Simulation summary

r2SCAN meta-GGA run on monoclinic Ca4Ni3(CN)2C (C2/m, No. 12) finished: shear modulus = 38 GPa, Young's modulus = 99 GPa
a learned potential, on slabs that it relaxed and DFT didn't run on tetragonal bilayer strontium ruthenate finished: mean surface energy of the equilibrium shape, from slabs that a learned potential relaxed and DFT didn't = 1.15 J/m², share of the equilibrium shape on its main form of face, from slabs that a learned potential relaxed and DFT didn't = 41 %, flatness of the equilibrium shape, from slabs that a learned potential relaxed and DFT didn't = 1.414, elongation of the equilibrium shape, from slabs that a learned potential relaxed and DFT didn't = 1, sphericity of the equilibrium shape, from slabs that a learned potential relaxed and DFT didn't = 0.88
DFT-LDA run on orthorhombic dinickel silicide (Ni2Si) (Pnma, No. 62) finished: net magnetic moment = 0.0 μB per atom
r²SCAN+rVV10 run on triclinic Ag2HgSnSe3S (P1, No. 1) finished: volume = 26 Å³ per atom
r²SCAN+U run on β′-molybdenum(VI) oxide(0 0 1) surface (P21/c, No. 14) finished: adsorption energy of H2O on a metal or metalloid ion = -0.87 eV, adsorption energy of CO on a metal or metalloid ion = -0.34 eV, adsorption energy of CO on a metal or metalloid ion less that of H2O = 0.53 eV
a calculation of effective masses (r²SCAN on HSE06's structure, without spin-orbit coupling) run on tetragonal Zn2SnS4 (I-4, No. 82) finished: distance from the electrons' edge to the other spin's = 0.00 eV, electrons' distance to the next band at their edge = 1.41 eV, holes' least distance to the next band, among the states near their edge = 0.00 eV, hole mass in the lightest direction = 0.83 mₑ, hole mass in the heaviest direction = 1.06 mₑ, distance from the holes' edge to the other spin's = 0.00 eV
r2SCAN meta-GGA run on Sc4AgCd3 (P4/mmm), (103) surface finished: surface energy = 1.3 J/m²
r2SCAN meta-GGA run on monoclinic Zr2PdGa3 (Cm, No. 8) finished: formation energy = -0.7 eV per atom
r2SCAN meta-GGA run on orthorhombic Mg3Pd3Au2 (Pmmm, No. 47) finished: volume = 16 Å³ per atom
the study of adsorption in the RPA (on RPBE's orbitals and structures) run on L12 Ag3Au (Pm-3m), (111) surface finished: energy of CO on one atom less that at its best other site, in the RPA = -0.03 eV
a hybrid's calculation of manganese's light (HSE06 ΔSCF on r²SCAN+U's structure, scaled to measurement) run on Mg2ZnS3 (Cmc21) finished: energy of Mn²⁺'s emission = 2.215 eV
HSE06 hybrid DFT run on AgCuHgSiS4 (I-4) finished: calculated band gap = 1.5 eV